C5H4N2O3Te2 (P-1), at 2 GPa / r2SCAN+D3(BJ) / volume per atom 12 Å³/atom
Ba2 O1 Po1 (P4/nmm, tetragonal) / r²SCAN / volume per atom 33 Å³/atom
C14H4S12 (P-1), at 4 GPa / r2SCAN+D3(BJ) / volume per atom 13 Å³/atom; vs experimental value: C14H4S12 (P-1) at ambient pressure: volume 15.67 Å³/atom (292 K, diffraction)
Mn1 Sb4 Se7 (C2/m, monoclinic), parallel spin alignment / LDA+U / volume per atom 25 Å³/atom
Ni4ZnGaN2 (P-6m2) / HSE06 / volume per atom 10 Å³/atom
gallium aluminum antimonide GaAlSb2 (Cm, monoclinic) / MACE-MPA-0 (machine-learned potential) / volume per atom 30 Å³/atom
Ba2 Cl2 P1 Tl1 (P-6m2, hexagonal), -1.5% uniaxial deformation along [1-100] / r²SCAN / volume per atom 35 Å³/atom
h-boron nitride (P63/mmc, hexagonal), +0.5% uniaxial deformation along [1-100] / rev-vdW-DF2 / volume per atom 9 Å³/atom; vs experimental value: unstrained BN (P63/mmc): volume 9.04 Å³/atom (diffraction)
Ni-Pd-In compound Ni2PdIn2 (P3m1, trigonal) / r2SCAN+rVV10 / volume per atom 16 Å³/atom
SrRuAs (P4/nmm) / rVV10 / volume per atom 25 Å³/atom
Ge5 Sr1 Te6 (C2/m, monoclinic) / HSE06 / volume per atom 29 Å³/atom
rhombohedral Se (R-3), at 4.5 GPa / rev-vdW-DF2 / volume per atom 22 Å³/atom; vs experimental value: Se (R-3) at ambient pressure: volume 27.51 Å³/atom (diffraction)
As1 C1 Cd2 Cr4 (P-3m1, trigonal) / PET-OMat-S (machine-learned potential) (remark: not the ground state; doubtful: it relaxed to a cell whose proportions differ from the given one's by over 8%) / volume per atom 15 Å³/atom
As1 Au2 Cu1 O4 (P1, triclinic) / GGA-PBEsol / volume per atom 14 Å³/atom
CdZnS2 (Amm2) / r2SCAN+D3(BJ) / volume per atom 19 Å³/atom
Cd3 Pb1 Se2 Te2 (Fmm2, orthorhombic) / PET-OMat-S (machine-learned potential) / volume per atom 35 Å³/atom